crystal, space group, case, method, remark, result, experiment
monoclinic ZrMo2O8, C2, -, HSE06 hybrid DFT, -, calculated bandgap energy 2.8 eV, -
triclinic Sc2Zr5GeS14, P-1, -, r2SCAN meta-GGA, -, G 25 GPa; E-modulus 62 GPa, -
Nb6AgBi, P4/nmm, -, r2SCAN meta-GGA, -, crystal density 9.21 g/cc; energy relative to competing phases 56 meV atom⁻¹; E_coh 5.44 eV per atom; density of states at the Fermi energy 0.74 per eV per atom, -
hexagonal HoErWB6, P6mm, -, r2SCAN+rVV10, -, crystal density 10.33 g/cc; energy relative to competing phases 72 meV atom⁻¹; density of states at the Fermi energy 0.13 per eV per atom, -
RhGeP, P21/c, -, r2SCAN meta-GGA, -, volume per atom 16 Å³ per atom, -
orthorhombic UHf3C4, Cmmm, -, DFT (PBEsol), -, volume per atom 13 Å³ per atom, -
Ni4GaSi7, R3m, -, r2SCAN meta-GGA, -, magnetic moment per atom 0.0 μB per atom, -
BiCdSbO6, P312, -, r2SCAN+rVV10, -, crystal density 7.48 g/cc; energy relative to competing phases 75 meV atom⁻¹; E_coh 3.95 eV per atom, -
Sr2Sc7Hf2In3C3O2, P4mm, -, r2SCAN meta-GGA, -, volume per atom 19 Å³ per atom, -
MgZr8Al2Pb3SnN4, Pmn21, -, r2SCAN meta-GGA, -, magnetic moment per atom 0.0 μB per atom, -
rhombohedral Mg13Sb9, R-3m, -, r2SCAN+rVV10, -, crystal density 3.24 g/cc; energy relative to competing phases 109 meV atom⁻¹; E_coh 2.59 eV per atom, -
monoclinic NaLiCaZrF8, C2, -, "a hybrid's calculation of manganese's light (HSE06 ΔSCF on r2SCAN+U's structure, scaled to measurement)", -, Mn²⁺ emission energy 2.4 eV, -
orthorhombic TaSbO4, Pbcn, -, r2SCAN meta-GGA, -, crystal density 7.20 g/cc; energy relative to competing phases 136 meV atom⁻¹; E_coh 5.93 eV per atom, "TaSbO4 (stibiotantalite, Pna21): density = 7.46 g/cm³"
tetragonal CsAuTlIn3, P4/mmm, -, r2SCAN+rVV10, -, elongation of the crystal's equilibrium form 1; equilibrium crystal shape (ECS) flatness 3.03; surface area fraction of the dominant form on the equilibrium crystal shape 63 %; weighted surface energy γ̄ (Wulff shape) 0.28 J m-2; E_form (5 nm NP) -0.157 eV per atom; sphericity of the equilibrium crystal shape 0.72, -
monoclinic TlIn2F7(201) surface, C2/m, -, r2SCAN+rVV10, perhaps lowered by a distortion, surface energy per unit area 0.5 J m-2, -
orthorhombic SrCuGa, Pnma, -, r2SCAN meta-GGA, -, crystal density 5.62 g/cc; energy relative to competing phases 77 meV atom⁻¹; E_coh 3.12 eV per atom; density of states at the Fermi energy 0.43 per eV per atom, -
rhombohedral Ir3Te6S2, R-3, -, r2SCAN meta-GGA, -, crystal density 9.38 g/cc; energy relative to competing phases 185 meV atom⁻¹; E_coh 3.89 eV per atom; density of states at the Fermi energy 0.27 per eV per atom, -
tetragonal CsThIr4Ge4, P4/nmm, -, r2SCAN meta-GGA, -, G 39 GPa; E-modulus 97 GPa, -
monoclinic Mg2NiH4, -, -, r2SCAN meta-GGA, -, magnetic moment per atom 0.0 μB per atom, -
orthorhombic PbTe, Cmcm, hydrogen interstitial defect, "the study of a defect (r2SCAN+rVV10, against HSE06's band edges)", -, "E_form (mid-gap Fermi level, growth conditions favoring the defect) 1.51 eV", -
cubic Ca2As7I, P213, -, r2SCAN meta-GGA, -, volume per atom 26 Å³ per atom, -
SrCa2Al2N4, C2, -, r2SCAN meta-GGA, -, clamped-ion permittivity ε∞ computed with the r2SCAN functional 5.10, -
cubic Na4Pt7Ga6, Im-3m, -, r2SCAN meta-GGA, -, ΔHf -0.6 eV per atom, -
Sr3La3Sc3Ge2SiO18, P3, interstitial H, r2SCAN meta-GGA, -, single-atom hydrogen binding energy in the host -3.04 eV; relaxation volume of one H interstitial 5.5 Å3, -